Simulation summary

With HSE06 hybrid DFT, we obtain for rhombohedral BaCdSeTe (space group #160) a theoretical bandgap energy of 1.92 eV.
Calculations on tetragonal BaCu2P2 (space group #139) with DFT-LDA yield a theoretical bandgap energy of 0.00 eV.
With DFT (PBEsol), we obtain for rhombohedral ordered Si0.4Ge0.6 (space group #160) (under an applied pressure of 3 GPa) a theoretical bandgap energy of 0.36 eV. When Si0.4Ge0.6 (alloy, amorphous) is measured, the optical gap is 1.41 eV (film, hydrogenated alloy).
With HSE06+D3(BJ), we obtain for triclinic C16H12N8Se2 (space group #2) (remark: doubtful: the cell isn't fully relaxed) a theoretical bandgap energy of 2.82 eV.
Calculations on Ga2TeSe (space group P-6m2) with evGW0@r2SCAN yield a theoretical bandgap energy of 1.42 eV. Experiment gives GaTe0.5Se0.5 (alloy, monoclinic, C2/m) a band gap of 1.8 eV (nanostructure, photoluminescence).
Calculations on SnFI (space group Pnma) with DD-RSH-CAM yield a theoretical bandgap energy of 3.28 eV.
Calculations on Rb2LiCrI6 (space group P-3m1) with HSE06 hybrid DFT yield a theoretical bandgap energy of 1.90 eV.
Calculations on triclinic In4TeSeS2 (space group #1) (Cm ordering, 50% unlike pairs) with PBEsol+D3(BJ) yield a theoretical bandgap energy of 0.57 eV.
Calculations on W (space group Im-3m) (-0.5% uniaxial strain along [110]) with HSEsol yield a theoretical bandgap energy of 0.00 eV. When unstrained W (Im-3m) is measured, the band gap is 0 eV (a metal, no gap).
With AM05, we obtain for tetragonal In3Sb2As (space group #139) (uniaxial strain ε = +1.6% along [110]) a theoretical bandgap energy of 0.00 eV.
Calculations on tetragonal Ti2MnIr2PdAl2 (space group #115) with PBEsol+DMFT yield a theoretical bandgap energy of 0.00 eV.
Calculations on SnIn2Se4 (space group R-3m) (R-3m order with 20% unlike pairs) with r2SCAN+rVV10 yield a theoretical bandgap energy of 0.00 eV.
With HSE06 hybrid DFT, we obtain for MgInSnAs (space group P4mm) a theoretical bandgap energy of 0.00 eV.
Calculations on Sb2Se2Te (space group R-3m) (at 1 GPa) with HSE06+D3 yield a theoretical bandgap energy of 0.62 eV.
Calculations on hexagonal Ti3Co3Ge2Si (space group #189) with DFT (PBEsol) yield a theoretical bandgap energy of 0.00 eV.
With DFT-LDA, we obtain for C2Cl2FNS (space group P212121) (+3.6% biaxial strain in the (001) plane, other dimensions held) a theoretical bandgap energy of 3.68 eV.
Calculations on monoclinic RhCu4Al5 (space group #12) ((010) in-plane biaxial strain of +3%) with HISS yield a theoretical bandgap energy of 0.00 eV.
With HSE06 hybrid DFT, we obtain for La6InPb2 (space group P-62m) a theoretical bandgap energy of 0.00 eV.
With OFR2, we obtain for tetragonal Rb2BaPtO4 (space group #119) (remark: doubtful: a missing or small moment may come from starting with too little spin, or none) a theoretical bandgap energy of 0.00 eV.
Calculations on Pd3Cu3Au2 (space group Cmmm) (+2% biaxial strain in the (001) plane, other dimensions held) with HSE06 hybrid DFT yield a theoretical bandgap energy of 0.00 eV.
With WC, we obtain for hexagonal Zr6PdBi2 (space group #189) a theoretical bandgap energy of 0.00 eV.
With HSE06 hybrid DFT, we obtain for NbRuCoAl (space group Pmmm) a theoretical bandgap energy of 0.00 eV.
With evGW@r2SCAN, we obtain for TeAsI (space group P21/m) (+2.4% biaxial strain in the (100) plane) a theoretical bandgap energy of 1.42 eV.
With mBEEF, we obtain for cubic LaCu3O4 (space group #223) (under an applied pressure of 4 GPa) a theoretical bandgap energy of 0.00 eV.